First-principles data

Within PBEsol, a nanosheet of TiHf3S8 (both in-plane lattice constants changed by -2%) is found to have an electron affinity (EA) of 5.59 eV.
InHgCs2Br6 [No. 123] (in the Cs2AuInBr6 lattice) was studied in PBEsol, where its mean distance to the closest neighbouring atom equals 2.918 Å and its ⟨d⟩ from the Hg site to its 6 NNs equals 2.768 Å.
Within PBEsol, TaW2 [Fmmm] (-2% uniaxial strain along [100]) is found to have a volume per atom of 16.1 Å³ per atom.
Within MACE-MPA-0 (machine-learned potential), Fe5Ni [P-6m2] (remark: not the ground state) is found to have an arithmetic mean of the Voigt and Reuss shear moduli of 41.05 GPa, a Young's modulus (Voigt–Reuss–Hill average) of 98.03 GPa, a C11 of 147.5 GPa, a C12 of 71.20 GPa, a C13 of -16.53 GPa and a C33 of 129.8 GPa.
Within r²SCAN, MoWS3Se [No. 156] (remark: doubtful: it includes the strain energy of another functional's geometry) is found to have a formation energy from the elements of -0.86 eV atom⁻¹.
Li4Cl3Br [C2/m] (+2.4% biaxial strain in the (010) plane) was studied in PBE, where its volume per atom equals 18.7 Å³ per atom.
Within MACE-MPA-0 (machine-learned potential), Co6MoW [No. 187] is found to have a volume per atom of 11.6 Å³ per atom.
MoTaS2Se2 [No. 187] ((0001) biaxial strain, ε = -3%) was studied in PBE, where its density of electronic states g(E) within roughly 0.2 eV on either side of the Fermi level equals 0.601 states/eV per atom.
Ta2NbW3 [Cmmm] (+2% biaxial strain in the (001) plane) was studied in PBEsol, where its volume per atom equals 16.8 Å³ per atom.
Within r²SCAN, NbTi5C3N3 [No. 8] (uniaxial strain ε = -1.6% along [100]) is found to have a maximum first-shell bond length around carbon of 2.173 Å and an average strain perpendicular to the loading direction of 0.369 %.
Within r²SCAN, NiPdPtMn [No. 47] (remark: doubtful: it includes the strain energy of another functional's geometry) is found to have a formation energy from the elements of -0.37 eV atom⁻¹.
Within PBEsol, h-scandium(III) nitride (remark: without LO-TO splitting) is found to have a top zone-centre optical mode of 502 cm-1. Experiment gives ScN (Fm-3m) a highest zone-centre phonon of 340.7 cm⁻¹ (film, spectroscopic ellipsometry).
Within PBE+D3(BJ), PdTeSe [No. 156] ((11-20) biaxial strain, ε = -2%) is found to have a volume per atom of 21.0 Å³ per atom.
stannite copper manganese tin sulfide was studied in optB86b-vdW, where its magnetic moment per atom equals 0.60 μB/atom. Experiment gives it a saturation moment per atom of 0.5875 μB (in a saturating field, 1.4 K, vibrating-sample magnetometry).
β-Ge3N4 [P63/m] (started as P63) was studied in PBEsol, where its ΔE (vs. P63/m phase) equals 0.00 meV/atom.
Within PBE, Ba2ZrSnO6 [P4/mmm] is found to have an effective mass of electrons of 0.30 m₀.